Computed values

Within MACE-MPA-0 (machine-learned potential), AuGaAsCl [I2_12_12_1, no. 24] (remark: without LO-TO splitting) is found to have a maximum zone-center phonon frequency (no LO-TO splitting) of 250 cm^-1. Within PBE, Ti2N [R-3m, no. 166] (remark: without LO-TO splitting) is found to have a maximum zone-center phonon frequency (no LO-TO splitting) of 606 cm^-1. CdZn2O3 [P6_3mc, no. 186] (uniaxial strain ε = +2.4% along [0001]) was studied in optB88-vdW (remark: without LO-TO splitting), where its maximum zone-center phonon frequency (no LO-TO splitting) equals 576 cm^-1. Within Stillinger-Weber (force field), Cd2HgS2Se [P3m1, no. 156] (remark: without LO-TO splitting) is found to have a maximum zone-center phonon frequency (no LO-TO splitting) of 366 cm^-1. Within r2SCAN+D3(BJ), InTe [R3m] (on the lattice of InSe) (remark: without LO-TO splitting) is found to have a maximum zone-center phonon frequency (no LO-TO splitting) of 240 cm^-1. NbMo [Cmmm] (at 8 GPa) was studied in PBE (remark: without LO-TO splitting), where its maximum zone-center phonon frequency (no LO-TO splitting) equals 260 cm^-1. Cd2SSe [P3m1, no. 156] (under an applied pressure of 0.5 GPa) was studied in PBE+D4 (remark: without LO-TO splitting), where its maximum zone-center phonon frequency (no LO-TO splitting) equals 265 cm^-1. TiNbMo2 [P2/m] was studied in PET-OMAD-S (machine-learned potential) (remark: without LO-TO splitting), where its maximum zone-center phonon frequency (no LO-TO splitting) equals 263 cm^-1. δ-HfN was studied in RPBE (remark: without LO-TO splitting), where its maximum zone-center phonon frequency (no LO-TO splitting) equals 473 cm^-1. Within LDA, KScO2 [R-3m] (+1.5% uniaxial strain along [1-100]) (remark: without LO-TO splitting) is found to have a maximum zone-center phonon frequency (no LO-TO splitting) of 535 cm^-1. In2GaPAs2 [P-4m2, no. 115] was studied in PBEsol (remark: without LO-TO splitting), where its maximum zone-center phonon frequency (no LO-TO splitting) equals 325 cm^-1. Within SevenNet-0 (machine-learned potential), NbOSe [Cmmm, no. 65] (remark: without LO-TO splitting) is found to have a maximum zone-center phonon frequency (no LO-TO splitting) of 466 cm^-1. Within PBEsol, orthorhombic PbBr2 (remark: without LO-TO splitting) is found to have a maximum zone-center phonon frequency (no LO-TO splitting) of 145 cm^-1. dhcp Al [P63/mmc] (+1.5% shear strain between [1-100] and [11-20]) was studied in PBE (remark: without LO-TO splitting), where its maximum zone-center phonon frequency (no LO-TO splitting) equals 314 cm^-1. Within PBEsol, KAlTe2 [I4/mcm, no. 140] (remark: without LO-TO splitting) is found to have a maximum zone-center phonon frequency (no LO-TO splitting) of 336 cm^-1. Si3Sn [P-4m2, no. 115] (+1.6% equibiaxial strain in (001), other strain components zero) was studied in LDA (remark: without LO-TO splitting), where its maximum zone-center phonon frequency (no LO-TO splitting) equals 438 cm^-1. zinc-blende GaAs [F-43m, no. 216] was studied in LDA (remark: without LO-TO splitting), where its maximum zone-center phonon frequency (no LO-TO splitting) equals 268 cm^-1. In the lab, it shows a highest zone-centre phonon of 268.2 cm⁻¹ (far-infrared ellipsometry). Within PBEsol, Li3NbS4 [P-43m, no. 215] (+2.25% (001) biaxial strain) (remark: without LO-TO splitting) is found to have a maximum zone-center phonon frequency (no LO-TO splitting) of 479 cm^-1. Within PET-OMat-S (machine-learned potential), BiNbO4 [Cmmm, no. 65] (remark: without LO-TO splitting) is found to have a maximum zone-center phonon frequency (no LO-TO splitting) of 716 cm^-1. In experiments on BiNbO4 (Pnna), the highest zone-centre phonon is 894 cm⁻¹ (powder, Raman scattering at room temperature). Within SevenNet-l3i5 (machine-learned potential), CuInF4 [Cmmm, no. 65] (remark: without LO-TO splitting) is found to have a maximum zone-center phonon frequency (no LO-TO splitting) of 366 cm^-1. PtCoPd [P3m1, no. 156] was studied in EAM (force field) (remark: without LO-TO splitting), where its maximum zone-center phonon frequency (no LO-TO splitting) equals 248 cm^-1. Within PET-OMat-S (machine-learned potential), Ca2TiMnBi4 [P-4m2, no. 115] (remark: without LO-TO splitting) is found to have a maximum zone-center phonon frequency (no LO-TO splitting) of 201 cm^-1. Within SevenNet-l3i5 (machine-learned potential), TiNb [Cmmm, no. 65] (remark: without LO-TO splitting) is found to have a maximum zone-center phonon frequency (no LO-TO splitting) of 176 cm^-1. Within MACE-MPA-0+D3(BJ) (machine-learned potential), PbYGaO4 [I4mm] (remark: without LO-TO splitting) is found to have a maximum zone-center phonon frequency (no LO-TO splitting) of 624 cm^-1. Within PBE, Ba2YNbO6 [Fm-3m] (remark: without LO-TO splitting) is found to have a maximum zone-center phonon frequency (no LO-TO splitting) of 775 cm^-1. Experiment gives Ba2YNbO6 (Fm-3m) a highest zone-centre phonon of 806 cm⁻¹ (powder, Raman). SnSi2Ge3 [I-4m2, no. 119] (+2% (001) biaxial strain) was studied in PBEsol (remark: without LO-TO splitting), where its maximum zone-center phonon frequency (no LO-TO splitting) equals 369 cm^-1. CuPt-type InGaP2 (-1.5% (0001) biaxial strain) was studied in MACE-MPA-0 (machine-learned potential) (remark: without LO-TO splitting), where its maximum zone-center phonon frequency (no LO-TO splitting) equals 345 cm^-1. Experimentally, unstrained InGaP2 (alloy, F-43m) has a highest zone-centre phonon of 372 cm⁻¹ (infrared transmission). Li3Ni3AgO8 [R-3m, no. 166] was studied in SevenNet-l3i5 (machine-learned potential) (remark: without LO-TO splitting), where its maximum zone-center phonon frequency (no LO-TO splitting) equals 472 cm^-1. Ga2Al5P2As5 [R3m] was studied in PET-MAD-S 1.6 (machine-learned potential) (remark: without LO-TO splitting), where its maximum zone-center phonon frequency (no LO-TO splitting) equals 448 cm^-1. InGaNAs [Pm, no. 6] was studied in MACE-MPA-0 (machine-learned potential) (remark: without LO-TO splitting), where its maximum zone-center phonon frequency (no LO-TO splitting) equals 511 cm^-1. ReSSe [R3m, no. 160] was studied in r2SCAN+rVV10 (remark: doubtful: it relaxed to a cell whose proportions differ from the given one's by over 8%; without LO-TO splitting), where its maximum zone-center phonon frequency (no LO-TO splitting) equals 375 cm^-1. Within PBE, GeSiO4 [Cmmm, no. 65] (shear strain of +1.5% between the [001] and [010] directions) (remark: without LO-TO splitting) is found to have a maximum zone-center phonon frequency (no LO-TO splitting) of 846 cm^-1.